We ran PBEsol on ordered BaSe0.75Te0.25 (I4/mmm, no. 139) and found that its bulk modulus is 38 GPa.
When Au3TaTe4 (P-43m) is calculated with PBEsol, the bulk modulus is 30 GPa.
We ran PBEsol on IrNbTi2 (Ama2, no. 40) and found that its bulk modulus is 202 GPa.
When Al3ZnSc2 (R-3m, no. 166) is calculated with PET-OMat-S (machine-learned potential), the bulk modulus is 84 GPa.
When SrCO3 (R3m) is calculated with HSE06, the bulk modulus is 54 GPa. Measurements on SrCO3 (Pnma) find a bulk modulus of 62 GPa (powder, high-pressure X-ray diffraction).
When V2CSn MAX phase is calculated with SOGGA11, the bulk modulus is 131 GPa.
When NiPt2W (Pmmm, no. 47) is calculated with EAM (force field), the bulk modulus is 209 GPa.
When AlAcSrO4 (I4mm, no. 107) is calculated with SevenNet-0+D3(BJ) (machine-learned potential), the bulk modulus is 147 GPa.